| crystal | symmetry | case | method | result | measured |
|---|---|---|---|---|---|
| strontium gallate | Fd-3m, No. 227 | - | GGA-PBEsol | computed smallest direct gap 2.493 eV | - |
| Bi1 I2 O2 Y1 | P4mm, No. 99 | +3% biaxial strain in the (001) plane | DD-PBE0 | computed smallest direct gap 2.996 eV | - |
| tellurium disulfide | C2, No. 5 | +3.6% biaxial strain in the (100) plane, other dimensions held | GW (G0W0 from r²SCAN) | computed smallest direct gap 1.971 eV | - |
| ordered Mg0.5Zn0.5Se | P-4m2, No. 115 | - | HSE06 | computed smallest direct gap 2.881 eV | - |
| Al1 P1 S3 Se1 | P1, No. 1 | +0.8% biaxial strain in the (001) plane | r²SCAN | computed smallest direct gap 2.523 eV | - |
| AlBN2 | P-4m2 | at 5 GPa | DD-RSH-CAM | computed smallest direct gap 5.270 eV | - |
| F2 Ni1 O2 | P-1, No. 2 | - | HSE06 | computed smallest direct gap 2.208 eV | - |
| Ag1 Cd1 Na1 S4 Si1 | I-4, No. 82 | - | mBJ | computed smallest direct gap 3.096 eV | - |
| thortveitite-type indium digermanate | C2/m, No. 12 | +1% biaxial strain in the (001) plane | HSE06 | computed smallest direct gap 3.799 eV | unstrained In2Ge2O7 (C2/m): band gap = 4.43 eV |
| GaAl4As4Sb | Imm2 | - | HSE06 | computed smallest direct gap 1.818 eV | - |
| Al2 Au1 Cu1 Te4 | I-42m, No. 121 | - | HISS | computed smallest direct gap 1.666 eV; hole mass (harmonic mean over directions) 0.269 m_e | - |
| palmierite-type strontium orthovanadate | - | - | vdW-DF2 | computed smallest direct gap 3.513 eV | band gap = 3.45 eV (powder, 295 K, UV-visible diffuse reflectance) |
| Br1 S2 Sb2 Sc1 Se2 | C2/m, No. 12 | +2% uniaxial strain along [010] | HSE06+D3(BJ) | computed smallest direct gap 1.768 eV; energy relative to the unstrained cell 2.415 meV/atom; uniaxial stress, positive in tension 1.637 GPa | - |
| As1 Na1 Se2 | R-3m, No. 166 | - | LC-ωPBE | computed smallest direct gap 6.049 eV | As1 Na1 Se2 (gamma, monoclinic Pc): band gap = 1.87 eV (powder, 300 K, diffuse reflectance) |
| CdIn4P4Se | R3m | on the lattice of CdGa4P4Se | HSE06 | computed smallest direct gap 2.120 eV | - |
| Ba2 Cd1 S4 Sr1 | P2/m, No. 10 | - | DD-r²SCANH | computed smallest direct gap 3.515 eV | - |
| NaCl-type magnesium selenide | - | at 6 GPa | WC | computed smallest direct gap 3.052 eV | MgSe (zinc blende, F-43m) at ambient pressure: band gap = 4.05 eV (300 K) |
| In2BiSbS6 | Pmn21 | -0.75% biaxial strain in the (100) plane | GW (G0W0 from HSE06) | computed smallest direct gap 2.632 eV | - |
| Ge1 O5 Sc2 | Cmc2_1, No. 36 | on the lattice of Sc2SiO5 | HSE12 | computed smallest direct gap 6.064 eV | - |
| ordered Ga0.5Al0.5N | R3m, No. 160 | +2.4% biaxial strain in the (0001) plane | TASK | computed smallest direct gap 3.556 eV | - |
| WF3 | C2/m | +2.4% biaxial strain in the (001) plane, other dimensions held | HSE06 | computed smallest direct gap 1.109 eV | - |
| Al2 As6 Ga3 In1 | Cm, No. 8 | - | HISS+SOC | computed smallest direct gap 1.721 eV | - |
| Al4 Ge1 O10 Ti1 | Amm2, No. 38 | - | r²SCAN+D3(BJ)-ATM | computed smallest direct gap 3.805 eV | - |
| ordered Mg0.25Cd0.75Te | P-43m, No. 215 | - | HLE17 | computed smallest direct gap 1.782 eV | - |